Simulation summary

SCAN run on zincblende CdS (space group No. 216), (110) face, 8.2 Å thick layer finished: electron affinity = 4.25 eV [experimental value: CdS (P63mc): electron affinity = 4.5 eV]
DFT (PBE) run on In2GaPAs2 (space group No. 119), (100) face, 6.3 Å thick layer finished: electron affinity = 4.49 eV
HSE06@PBE run on BiNbLi2O6 (space group No. 148), (11-20) face, 7.8 Å thick layer finished: electron affinity = 5.77 eV
rev-vdW-DF2 run on 3R-MoTe2 (space group No. 160), sheet, thickness of 2 layers (remark: doubtful) finished: electron affinity = 4.08 eV [experimental value: MoTe2 (P63/mmc): electron affinity = 4.14 eV (film, 5.6 nm, UPS valence edge combined with the Tauc gap)]